DFT results

At the r²SCAN level, a 2D sheet of SnPtS2Se2 (uniaxial ΔL/L0 = +0.5% along the in-plane direction orthogonal to a shortest lattice vector) shows a lattice parameter a of 3.686 Å, a b lattice parameter of 6.400 Å, a ⟨dNN⟩ of 2.477 Å, a z_max − z_min of the atomic positions of 2.893 Å, a minimum first-shell coordination distance d_min of Se of 2.501 Å and a maximum first-shell bond length around selenium of 2.690 Å.
At the PBE level, monoclinic Sb2GaP2As [Cm] shows a mass per unit volume of 4.256 g/cm³, a ⟨dNN⟩ of 2.505 Å, a lattice parameter a of 17.84 Å, a b lattice parameter of 3.852 Å, a c-axis length of 10.24 Å and a conventional unit-cell parameter β of 93.82 deg.
At the PBEsol level, orthorhombic Mg2Cu [Fddd] (uniaxial strain ε = -2% along [010]) shows a calculated E_gap of 0.00 eV. Experiment gives unstrained Mg2Cu (Fddd) a band gap of 0 eV (metallic, no gap).
At the r²SCAN level, tetragonal VWO5 [I4mm] shows an average DOS within approximately ±0.2 eV of the Fermi level of 0.321 states/eV per atom.
At the rigid-ion Morse (force field) level, rhombohedral ScAl3O6 [R3] (uniaxial strain ε = +1.2% along [0001]) shows a V/N of 9.3 A^3/atom.
At the LDA level, ZnO [F-43m] shows a GH of 40.30 GPa, a VRH Young's modulus of 111.7 GPa, a single-crystal elastic constant C11 of 188.8 GPa, a single-crystal elastic constant C12 of 150.1 GPa and a single-crystal elastic constant C44 of 65.52 GPa. As measured, ZnO (P63mc) has a Young's modulus of 127 GPa. As measured, ZnO (zincite, P63mc) has a shear modulus of 46.8 GPa (single crystal, 298 K).
At the SCAN level, InBSb2 [P-4m2] (+3% uniaxial strain along [001]) (remark: doubtful) shows an average DOS within approximately ±0.2 eV of the Fermi level of 0.131 states/eV per atom.
At the SevenNet-0 (machine-learned potential) level, TaNbAsP [Imm2] (-0.5% biaxial strain in the (100) plane) shows a V/N of 16.9 A^3/atom.
At the PBE level, W4MoN5 [Amm2] (+2% uniaxial strain along [010]) shows a lattice parameter a of 2.884 Å, a b lattice parameter of 2.929 Å, a c-axis length of 24.76 Å, a mass per unit volume of 14.31 g/cm³, a ⟨dNN⟩ of 2.191 Å and a minimum first-shell coordination distance d_min of Mo of 2.214 Å.
According to PBEsol, tetragonal Ba2CaWS6 [I4/m] has a V/N of 24.2 A^3/atom.
At the rev-vdW-DF2 level, ZrSnPtSe6 [R3] (+1.6% biaxial strain in the (0001) plane) shows a V/N of 25.1 A^3/atom.
According to MACE-MPA-0 (machine-learned potential), cubic AgCuNiSn [F-43m] (remark: without LO-TO splitting) has a maximum zone-center phonon frequency (no LO-TO splitting) of 168 cm^-1.
According to RPBE+D3, wurtzite aluminum antimonide [P63mc] (uniaxial strain ε = -1.5% along [0001]) has a V/N of 29.4 A^3/atom. In the lab, unstrained AlSb (F-43m) shows a volume of 28.86 Å³/atom (diffraction).
At the PBEsol level, a 2D sheet of TiSeTe shows an E_vac − E_VBM of 5.31 eV.
According to PBE+D3(BJ), rhombohedral CdSnS2 [R3m] (uniaxial strain ε = +0.75% along [1-100]) (remark: doubtful) has a static k value of 13.6.
At the PBEsol level, hexagonal Al3InN4 [P63mc] (+3% (0001) biaxial strain, out-of-plane dimension fixed) shows a ⟨dNN⟩ of 1.962 Å, a minimum first-shell coordination distance d_min of In of 2.159 Å and a maximum first-shell bond length around indium of 2.210 Å.
According to r²SCAN, tetragonal Ba2TiSnO6 [P4/mmm] (external pressure of 9 GPa) (remark: doubtful) has a direction-averaged hole mass mh (harmonic mean) of 1.435 mₑ.
At the r²SCAN level, tetragonal LaPd2Sb2 [P4/nmm] (+0.5% (100) biaxial strain) shows an average DOS within approximately ±0.2 eV of the Fermi level of 0.356 states/eV per atom, a strain energy of 0.424 meV atom⁻¹ and a ⟨σ∥⟩ (tension positive) of 0.481 GPa.
According to PBE, monoclinic MoReC2Se2 [P2/m] has a V/N of 15.9 A^3/atom.
According to PBE, monoclinic TaVO5 [Pm] has a V/N of 12.9 A^3/atom. In the lab, TaVO5 (Pnma) shows a volume of 16.19 Å³/atom (diffraction).
At the LDA level, trigonal TiReS3Se [P3m1] (remark: doubtful: it includes the strain energy of another functional's geometry) shows a heat of formation of -0.96 eV per atom.
According to r2SCAN+rVV10+SOC, orthorhombic YSc2In2N5 [Imm2] has a V/N of 12.5 A^3/atom.
According to PW91, orthorhombic Ta3CN2 [Pmm2] (uniaxial strain ε = -1.6% along [100]) has an average DOS within approximately ±0.4 eV of the Fermi level of 0.238 states/eV per atom.
According to PBE, rhombohedral ScAgS2 [R3m] (strained +4.5% in shear between [0001] and [11-20]) has a calculated E_gap of 1.05 eV.